cubic gallium bismuthide (GaBi) (space group Fm-3m, no. 225) by r²SCAN → volume per atom 26.1 Å³ per atom
orthorhombic cesium lead bromide (space group Pnma, no. 62), +2.4% uniaxial deformation along [100] by LDA → volume per atom 34.5 Å³ per atom [observed: unstrained CsPbBr3 (Pnma): volume 39.83 Å³/atom (diffraction)]
tetragonal CaMg2NBi (space group P4/mmm, no. 123) by GGA-PBEsol → volume per atom 18.9 Å³ per atom
orthorhombic MgScPt (space group Cmcm, no. 63), biaxially strained by -4.5% in the (001) plane by r²SCAN+SOC → volume per atom 17.9 Å³ per atom
rhombohedral In2Al5Sb4As3 (space group R3m, no. 160), P = 1 GPa by N12 → volume per atom 27.0 Å³ per atom
monoclinic Cd4MgZnSe5Te (space group Cm, no. 8), biaxially strained by -2% in the (001) plane by PET-OMat-S (machine-learned potential) → volume per atom 28.8 Å³ per atom
rhombohedral Mg2NF (space group R-3m, no. 166) by GGA-PBEsol → volume per atom 11.1 Å³ per atom [observed: Mg2NF (I41/amd): volume 11.00 Å³/atom (diffraction)]
LiCuSc2Te4 (space group I-42m) by SevenNet-0 (machine-learned potential) → volume per atom 32.8 Å³ per atom
rhombohedral LiAsSe2 (space group R3m, no. 160) by PET-OMAD-S (machine-learned potential) → volume per atom 20.6 Å³ per atom [observed: LiAsSe2 (Cc): volume 21.74 Å³/atom (100 K, diffraction)]
monoclinic Sr2Ga2Al2TeS7 (space group Cm, no. 8) by PET-OMAD-S (machine-learned potential) → volume per atom 23.9 Å³ per atom
cubic Y3ScS4 (space group Pm-3m, no. 221) by PET-OMAD-S (machine-learned potential) → volume per atom 19.6 Å³ per atom
GdSnS (space group P4/nmm) by r²SCAN → volume per atom 28.9 Å³ per atom
tetragonal Rh5Co (space group P4/mmm, no. 123) by r²SCAN (remark: doubtful) → volume per atom 13.4 Å³ per atom
VPd (space group P4/mmm) by LDA → volume per atom 13.3 Å³ per atom
rhombohedral AsRhF6 (space group R-3, no. 148) by SevenNet-0 (machine-learned potential) → volume per atom 13.8 Å³ per atom
Ba4NiZn (space group P4/mmm) by optPBE-vdW → volume per atom 39.9 Å³ per atom
zinc-blende GaN (space group F-43m) by GGA-PBEsol → volume per atom 11.4 Å³ per atom [observed: GaN (P63mc): volume 11.52 Å³/atom (diffraction)]
rock-salt ScS (space group Fm-3m) by SevenNet-0 (machine-learned potential) → volume per atom 17.8 Å³ per atom [observed: volume 17.23 Å³/atom (diffraction)]
hexagonal Mg4IrCuGe2 (space group P-6m2, no. 187) by optB88-vdW → volume per atom 17.6 Å³ per atom
CsCl-type KH (space group Pm-3m) by SevenNet-l3i5+D3(BJ) (machine-learned potential) → volume per atom 19.7 Å³ per atom [observed: KH (Fm-3m): volume 23.15 Å³/atom (diffraction)]
orthorhombic NbWMo3 (space group Cmcm, no. 63) by GGA-PBEsol (remark: doubtful: it relaxed to a cell whose proportions differ from the given one's by over 8%) → volume per atom 15.8 Å³ per atom
orthorhombic SnGe5Si2 (space group Cmm2, no. 35), biaxially strained by +1.5% in the (001) plane by r²SCAN → volume per atom 23.9 Å³ per atom
tetragonal HfZr3Au2 (space group P4mm, no. 99) by vdW-DF-cx → volume per atom 20.4 Å³ per atom
orthorhombic V2Co3Ni (space group Cmmm, no. 65) by WC → volume per atom 10.9 Å³ per atom